When cubic BiOSc3 (space group Pm-3m, cubic) is calculated with DFT-LDA, the formation energy per atom is -1.62 eV atom⁻¹. When hexagonal CoHgS2 (space group P63/mmc, hexagonal) is calculated with MACE-MPA-0 (machine-learned potential) (remark: doubtful: it relaxed to a cell whose proportions differ from the given one's by over 8%), the cell volume per atom is 20.0 Å3/atom. When monoclinic As3Ga7P2Sb2 (space group Cm, monoclinic) (under 0.5 GPa) is calculated with r²SCAN, the cell volume per atom is 23.4 Å3/atom. We ran r²SCAN on tetragonal HfO7Sr3Ti (space group I4mm, tetragonal) ((110) biaxial strain, ε = +1.5%) and found that its elastic strain energy is 5.226 meV/atom and its mean in-plane stress (negative in compression) is 4.136 GPa. When monoclinic Ge2SeSnTe2 (space group Cm, monoclinic) (+1.5% uniaxial deformation along [010]) is calculated with DFT-LDA, the cell volume per atom is 26.3 Å3/atom. We ran TM on tetragonal Co3MnNi3Pt (space group P4mm, tetragonal) (remark: doubtful: it includes the strain energy of another functional's geometry) and found that its formation energy per atom is -0.07 eV atom⁻¹. We ran rev-vdW-DF2 on beta-O5V2 ((001) biaxial strain, ε = -1%) and found that its cell volume per atom is 11.4 Å3/atom. When unstrained O5V2 (Pmmn) is measured, the volume is 12.80 Å³/atom (292 K, diffraction). We ran r²SCAN on AuAsSe (space group P21/m) (at 3 GPa) and found that its lattice parameter along the a axis is 3.930 Å, its unit-cell parameter b is 3.726 Å, its unit-cell edge length c is 8.152 Å, its ρ is 9.768 g/cm3, its mean nearest-neighbour distance is 2.552 Å and its volume change is -4.626 %. When CdMg2ZnS4 (space group P3m1) is calculated with r²SCAN, the cell volume per atom is 22.5 Å3/atom. We ran PBEsol+SOC on monoclinic MgSe2V (space group C2/m, monoclinic) and found that its theoretical band-gap energy is 0.00 eV. When tetragonal Hg2STe (space group P4/mmm, tetragonal) is calculated with r²SCAN, the cell volume per atom is 25.0 Å3/atom. When L21 Co2SnTi ((110) biaxial strain, ε = -1.5%) is calculated with GGA-PBEsol, the ρ is 8.892 g/cm3, the mean nearest-neighbour distance is 2.557 Å, the shortest Ti nearest-neighbour distance is 2.553 Å, the longest center-to-vertex distance in the Ti coordination polyhedron is 2.615 Å and the lattice strain perpendicular to the (110) planes is 1.199 %. In the lab, unstrained Co2SnTi (AlCu2Mn type, Fm-3m) shows a density of 8.49 g/cm³ (X-ray density). When hexagonal C2CrMo3N2 (space group P-6m2, hexagonal) is calculated with HSE, the theoretical band-gap energy is 0.00 eV. We ran r²SCAN on tetragonal Cu4PdPtZn6 (space group I4/mmm, tetragonal) and found that its electronic density of states near the Fermi level (within about 0.4 eV) is 0.289 states/eV per atom. When trigonal CaCo2MgSi2 (space group P-3m1, trigonal) is calculated with PBEsol+SOC, the magnetic moment per atom is 0.10 μB/atom. When trigonal MgSe2Zn (space group P3m1, trigonal) is calculated with PBEsol+D3, the incompressibility is 63 GPa.